DFT results

Calculations on monoclinic Li₅Nd₉O₄₈Ti₁₆ (No. 6) with r²SCAN yield a crystallographic density Dx of 5.26 g/cm³ and an energy relative to competing phases of 24 meV/atom.
Calculations on NaCl-type tin selenide with vdW-DF-cx yield a net magnetic moment μ of 0.00 μB per atom.
With a learned potential, quasi-harmonic to first order, on a structure that the potential relaxed and DFT didn't, we obtain for hexagonal Ge₂RhZr₆ (No. 189) a mean linear thermal expansivity at 300 K calculated with a machine-learned force field (MLFF) of 9.1 ×10⁻⁶ K⁻¹, a thermodynamic Grüneisen parameter at 300 K computed with a machine-learned interatomic potential of 1.73, a (∂P/∂T)_V at 300 K from a machine-learned interatomic potential of 3.45 MPa/K, a lattice thermal expansion coefficient (1/a)(da/dT) at 300 K with an ML potential of 1.3 ×10⁻⁶ K⁻¹, a linear thermal expansion coefficient along the b axis at 300 K from a machine-learned potential of 1.3 ×10⁻⁶ K⁻¹ and an αc (300 K, MLIP) of 24.5 ×10⁻⁶ K⁻¹.
With HSE06, we obtain for PbSn2P3 (C2/m) a theoretical energy band gap of 0.00 eV.
Calculations on LaPdIn2 (Cmcm) with linear response in PBEsol yield an electron-phonon coupling parameter λel-ph of 0.77.
Calculations on Sr3Al2Si2 (Immm) with r²SCAN yield a theoretical energy band gap of 0.00 eV.
Calculations on Sc2CBr2 (R-3m) with r2SCAN+rVV10 yield a formation energy per atom of -1.53 eV atom⁻¹.
Calculations on YSBr (Pmmn) with rev-vdW-DF2 yield a net magnetic moment μ of 0.00 μB per atom.
With isotropic Eliashberg theory in PBEsol, we obtain for tetragonal CdMoZr₂ (No. 123) a superconducting critical temperature Tc from the isotropic Eliashberg equations of 1.9 K.
Calculations on hexagonal GaGe₂PtSr₂ (No. 187) with r2SCAN+rVV10 yield a mean atomic volume of 24.4 Å3/atom.
Calculations on cubic BAs (F-43m) with G0W0 from r2SCAN yield a minimum over k of Ec(k) − Ev(k) in r2SCAN-based G0W0 of 4.29 eV and a G₀W₀/r²SCAN gap difference Eg(direct) − Eg(fundamental) of 2.22 eV. In the lab, it shows a smallest direct gap of 4.12 eV (298 K, ellipsometry).
With r2SCAN+rVV10, we obtain for trigonal F₆MgSn₂ (No. 156) a net magnetic moment μ of 0.00 μB per atom.
With r2SCAN+rVV10, we obtain for tetragonal As₂CsNi₂ (No. 139) a crystallographic density Dx of 5.95 g/cm³.
Calculations on MoO3 (I23) with HSE06 yield a theoretical smallest direct gap of 2.88 eV. Experiment gives MoO3 (orthorhombic alpha-MoO3, Pnma) a smallest direct gap of 3.2 eV (nanostructure, diffuse reflectance spectroscopy).
With the Bethe-Salpeter equation (on r2SCAN's bands, from G0W0's gap), we obtain for trigonal Li₂MgO₂ (No. 164) (gap: G0W0) a theoretical first bright exciton energy (based on the G0W0 gap) of 7.63 eV.
Calculations on rhombohedral KO₁₂Sb₃Zn₄ (No. 146) with r²SCAN (remark: without LO-TO splitting) yield a highest Γ-point phonon frequency of 715 cm-1.